Crystal	Space group	System	Theory	Remark	Result	experimental value
Al2 As1 In2 Sb3	R3m	-	PET-MAD-S 1.6 (machine-learned potential)	without LO-TO splitting	highest optical phonon frequency at Γ 352 cm⁻¹	-
As1 Br1 Te1	P6₃mc	-	r2SCAN+D3(BJ)	-	hole effective mass m_h* harmonically averaged over directions 0.657 m0	-
Co2 Ge1 La1 Si1	I4mm	-	HSE	-	atomic volume 16 Å^3/atom	-
Ca3VO4	Cmmm	-	GGA-PBEsol	not the ground state	S-wave velocity of the polycrystalline material 4.679 km s⁻¹; Debye temperature Θ_D from the average sound velocity 668.1 K	-
half-Heusler ScRhTe	-	under biaxial strain of +0.75% in the (001) plane	HSE	-	D_calc 7.422 g/cc; average nearest-neighbour interatomic distance 2.715 Å; minimum distance from Rh to its nearest neighbors 2.715 Å; longest Rh–X distance (X = first-shell neighbor) 2.715 Å; lattice strain perpendicular to the (001) planes -0.684 %	-
Be1 Cd3 Te4	R3m	-	r²SCAN	-	atomic volume 32 Å^3/atom	-
Ge1 Li2 Pb1 S2 Se2	Fmm2	-	r²SCAN	without LO-TO splitting	highest optical phonon frequency at Γ 385 cm⁻¹	-
Sn3SiO8	Immm	-	GGA-PBEsol	-	bulk modulus B_0 205 GPa	-
Ni2 Pd1 Ti6 W3	Immm	-	r2SCAN+rVV10	-	enthalpy of formation -0.2 eV atom⁻¹	-
Hg1 Pb2 S5 Sn2	Cm	-	WC	-	hole effective mass m_h* harmonically averaged over directions 0.313 m0	-
Ba2 C1 I2 N2	C2/m	-	PET-OMAD-S (machine-learned potential)	without LO-TO splitting	highest optical phonon frequency at Γ 1941 cm⁻¹	-
Nb1 O2	P6₃/mmc	-	rVV10	-	atomic volume 13 Å^3/atom	Nb1 O2 (I41/a): volume 11.68 Å³/atom (diffraction)
full-Heusler FeCo₂Ge	-	uniaxial strain ∥ [110]: +2.4%	r²SCAN	-	density of electronic states g(E) within roughly 0.2 eV on either side of the Fermi level 0.154 states/eV per atom; average electron speed at the Fermi level 9.816 10⁵ m/s; spin polarization near the Fermi level 97.76 %; maximum spin magnetic moment on a single atom 3.146 Bohr magnetons; strain energy 5.480 meV/atom; σ (uniaxial, tension positive) 6.403 GPa	-
MgCd4ZnTe6	P3m1	-	PET-MAD-S 1.6 (machine-learned potential)	-	min. optical phonon freq. at Γ (imag. as negative) 16.34 cm⁻¹; orientation-averaged phonon thermal conductivity at 300 K 3.670 W/(m K); κ_L (⊥ c, 300 K) 3.809 W/(m K); lattice thermal conductivity parallel to c (300 K) 3.391 W/(m K); average lattice thermal conductivity of the isotopically pure crystal at 300 K 3.739 W/(m K)	-
wurtzite GaN	-	under biaxial strain of +1% in the (112̄0) plane	PET-MAD-S 1.6 (machine-learned potential)	-	atomic volume 12 Å^3/atom	unstrained GaN (P63mc): volume 11.52 Å³/atom (diffraction)
Pt4 Ru1	I4/m	-	MACE-MPA-0 (machine-learned potential)	-	C44 125.8 GPa; Hill-averaged Poisson ratio 0.342; polycrystalline longitudinal sound velocity 4.593 km s⁻¹; S-wave velocity of the polycrystalline material 2.251 km s⁻¹; Debye temperature Θ_D from the average sound velocity 303.7 K	-
Lu2 Ni3 Ru1	R3̄m	under biaxial strain of -2.4% in the (101̄0) plane	r²SCAN	-	atomic volume 15 Å^3/atom	-
Cr1 Hf1 Mo3 Zr1	R3m	-	HSE	-	enthalpy of formation 0.1 eV atom⁻¹	-
Pb2 S1 Se2 Te1	P3m1	-	r²SCAN	-	density of electronic states g(E) within roughly 0.2 eV on either side of the Fermi level 0.180 states/eV per atom	-
Ni2CuIn	I4/mmm	-	GGA-PBEsol	-	C13 149.3 GPa; C33 202.2 GPa; C44 93.89 GPa; direction-averaged Drude plasma frequency 5.982 eV; intraband plasma frequency ω_p (E ∥ ab) 5.123 eV; Drude ħω_p (c-axis component) 7.408 eV	-
Cs3 Nb1 O4	Imm2	-	GGA-PBEsol	-	min. optical phonon freq. at Γ (imag. as negative) -45.41 cm⁻¹	-
Y3GaN	Pm-3m	-0.8% uniaxial strain along [001]	GGA-PBEsol	-	bulk resistivity at room temperature 25 μΩ-cm	-
Cu2 O3 S3 Si2	Pmm2	-	PBEsol+D3(BJ)	-	net magnetic moment μ 0.0 μ_B/atom	-
As2 Ga4 In1 Sb3	R3m	-	HSE	-	enthalpy of formation -0.3 eV atom⁻¹	-
Ag1 Pd2 Zn1	Fm3̄m	P = 16 GPa	GGA-PBEsol	-	atomic volume 14 Å^3/atom	-
Cu1 Pt1 Ti1	P4/nmm	-	MACE-MPA-0 (machine-learned potential)	-	bulk modulus B_0 167 GPa	-
L12 FePd₃	-	P = 5 GPa	r2SCAN+rVV10	-	net magnetic moment μ 1.1 μ_B/atom	FePd3 (Pm-3m) at ambient pressure: saturation moment per atom 1.147 μB (experimental moment per unit cell)
N3SO2F	Cc	-	r2SCAN+D3(BJ)	-	calculated bandgap 4.9 eV	-
fergusonite LaNbO₄	-	uniaxial strain ∥ [001]: -0.8%	HSE	-	calculated bandgap 5.3 eV	LaNbO4 (C2/c): optical gap 4.35 eV (from a fit that allows for excitons, at an unstated temperature, by diffuse reflectance, on a powder)
Au3Rh	Pm-3m	-	SCAN	doubtful: it includes the strain energy of another functional's geometry	enthalpy of formation 0.1 eV atom⁻¹	-
Hf1 In2 O6 Zn1	R3	-	rMS-RPBEl	-	enthalpy of formation -1.9 eV atom⁻¹	-
Ag3 Ba1 Lu2	P4/mmm	-	HSE	-	enthalpy of formation -0.3 eV atom⁻¹	-